CdGa2GeO6(001) surface (#15), 10.5 Å slab
functional: PBEsol+D3(BJ)
computed direct gap E_g,dir: 1.708 eV

GaAlN2(010) surface (#8), 4.7 Å slab
functional: HSE06@PBE
computed direct gap E_g,dir: 2.846 eV

LiCdBO3(001) surface (#2), 11.0 Å slab
functional: HSE06
computed direct gap E_g,dir: 4.652 eV

BaSrO2 (#187)
functional: HSE06
computed direct gap E_g,dir: 4.315 eV

HgZnSeTe (Pmn21), (100) surface, 8.5 Å film
functional: HSE06
computed direct gap E_g,dir: 1.903 eV

MgSn3O4 (#12), sheet, 2 ML
functional: HSEsol
computed direct gap E_g,dir: 2.259 eV

Pb2SeO4F2(110) surface (#15), 8.7 Å slab
functional: HISS
computed direct gap E_g,dir: 5.767 eV

NaAgCdSe2(11-20) surface (#156), 4.3 Å slab
functional: HSE06
computed direct gap E_g,dir: 3.020 eV

LiAuH2(11-20) surface (#166), 11.0 Å slab
functional: PBEsol
computed direct gap E_g,dir: 0.747 eV

SnInSbTe4 (R3m), sheet, 1 layer
functional: rev-vdW-DF2
computed direct gap E_g,dir: 0.676 eV

MgHfPt2Bi2 (I-42d), (110) surface, 4.6 Å film
functional: HSE06
computed direct gap E_g,dir: 0.467 eV

CsIO3(100) surface (#31), 13.1 Å slab
functional: HSE06
computed direct gap E_g,dir: 4.784 eV
measured: bulk CsIO3 (R3m): band gap 4.2 eV (powder)

CuSbSe(010) surface (#62), 6.1 Å slab
functional: PBEsol
computed direct gap E_g,dir: 0.463 eV

InNbO4(010) surface (#13), 5.8 Å slab
functional: SCAN+rVV10
computed direct gap E_g,dir: 3.652 eV

KLiMgO2(110) surface (#12), 9.5 Å slab
functional: PBEsol
computed direct gap E_g,dir: 1.970 eV

WMoS3Se (#10), sheet, 1 layer thick
functional: r2SCAN+D3(BJ)
computed direct gap E_g,dir: 1.745 eV

Ag2InBS4(100) surface (#82), 11.1 Å slab
functional: HISS
computed direct gap E_g,dir: 2.908 eV

Mo2RuTe4(010) surface (#2), 13.9 Å slab
functional: HSEsol
computed direct gap E_g,dir: 0.711 eV

RbKAg2Te2 (#164)
functional: HSE06
computed direct gap E_g,dir: 1.289 eV
hole effective mass (harmonic mean over directions): 0.214 m_e

InAlPAs (#25)
functional: HSE06
computed direct gap E_g,dir: 1.883 eV

InGa5Se5S (#8), sheet, 1 layer thick
functional: HSE06+D3
computed direct gap E_g,dir: 2.948 eV

TiRhCuSn (F-43m)
functional: TM
remark: doubtful: the gap is so narrow that the bands may be crossed or inverted
computed direct gap E_g,dir: 1.044 eV

In4AlAsSb4 (#44)
functional: r2SCAN
computed direct gap E_g,dir: 0.254 eV

K2MgH4(001) surface (#139), 13.4 Å slab
functional: LAK
computed direct gap E_g,dir: 3.470 eV